ErVO4 (I41/amd): calculated and measured properties

C13. Calculations give 93.5 GPa with r2SCAN, 95.3 GPa with r²SCANh, 95.7 GPa with HSE06+D3, 88.6 GPa with vdW-DF-cx, 97.8 GPa with r²SCAN0, 91.8 GPa with PBEsol, 99.5 GPa with LDA, 85.4 GPa with PBE, 92.2 GPa with HSE06, 81.2 GPa with vdW-DF2, 88.9 GPa with vdW-DF3-opt2, 80.7 GPa with revPBE, 95.7 GPa with r²SCAN+rVV10 and 83.1 GPa with BEEF-vdW. Measurements give 79 GPa (Brillouin scattering).

Lattice constant a. Calculations give 7.12 Å with B3LYP, 7.066 Å with HSE06, 7.211 Å with RPBE, 7.134 Å with PBE, 7.043 Å with r²SCANh, 7.191 Å with revPBE, 7.03 Å with SCAN, 7.065 Å with PBE0, 7.021 Å with r²SCAN0, 7.095 Å with optB88-vdW, 7.133 Å with PBE+U, 7.049 Å with PBEsol, 6.974 Å with LDA and 7.059 Å with r2SCAN. Experiment gives 7.1 Å (powder XRD) and 7.101 Å (X-ray powder diffraction).

Bulk modulus. Calculations give 162 GPa with LDA, 157 GPa with r²SCAN0, 145 GPa with HSE06, 139 GPa with revTPSS, 138 GPa with revPBE+D3, 154 GPa with r²SCAN+D3, 146 GPa with PBE0, 156 GPa with r²SCAN+rVV10, 150 GPa with r2SCAN, 147 GPa with PBEsol, 133 GPa with PBE, 144 GPa with r²SCAN, Reuss's bound at 300 K, 139 GPa with B3LYP and 141 GPa with PBEsol, Reuss's bound at 300 K, on the crystal relaxed again in that. Experiment gives 134 GPa (single crystal, single-crystal XRD in helium).